Calculated properties

DFT-PBEsol gives ZrZn2Sb (I-4m2) a θD^el of 364.9 K.
GW (G₀W₀@PBE) gives MoSTe (P6_3mc, No. 186) a theoretical direct gap Eg,dir of 1.759 eV.
DFT-r2SCAN gives Al8Fe4La (I4/mmm, No. 139) (spins antiparallel between neighbouring (110) planes) a crystal density of 4.873 g/cm3 and an average nearest-neighbor distance of 2.619 Å.
LAK predicts that CuCoBa2N (P4/mmm, No. 123) (using the Ba2CoAuN cell parameters) has a N(E) within ~0.2 eV of EF of 0.527 states/eV per atom and a spin polarization around the Fermi energy of -40.91 %.
PET-OMat-S (machine-learned potential) gives TiSn2O4 (P4_2/mbc, No. 135) ((001) in-plane biaxial strain of +4.5%) a strain energy per atom of 16.55 meV atom⁻¹ and a mean in-plane stress σ∥ (positive = tensile) of 4.403 GPa.
PBEsol+DMFT predicts that Zr4Ir2Co (R-3m) (+1% biaxial strain in the (0001) plane) has a highest long-lived on-site d-electron moment in the paramagnetic (PM) phase of 0.708 Bohr magnetons, a largest instantaneous d-shell moment m_inst of 1.564 Bohr magnetons and a mass enhancement factor of 1.538.
DFT-HSE06 predicts that MnCuRbTe2 (I-4m2, No. 119) has a maximum local spin moment of 4.449 Bohr magnetons.
AM05 predicts that Os4CuV5 (P4/mmm, No. 123) (remark: doubtful: it includes the strain energy of another functional's geometry) has a ΔEf of -0.13 eV/atom.
DFT-PBEsol gives ferroelectric lithium niobate an atomic volume of 10.5 Å3/atom. As measured, LiNbO3 (R3c) has a volume of 10.55 Å³/atom (diffraction).
HSEsol predicts that niobium arsenide (NbAs) (I4_1md, No. 109) (uniaxial strain ε = -0.75% along [110]) has a theoretical band gap of 0.00 eV. Measurements on unstrained NbAs (I41md) find a band gap of 0 eV (metallic, no gap).
DFT-HSE06 gives NiBa3 (Cmmm, No. 65) a N(E) within ~0.2 eV of EF of 0.732 states/eV per atom and a ⟨vF⟩ of 3.230 10⁵ m/s.
EAM (force field) predicts that Al3Co2Fe3 (R3m, No. 160) (pressurized to 6 GPa) has an atomic volume of 12.2 Å3/atom.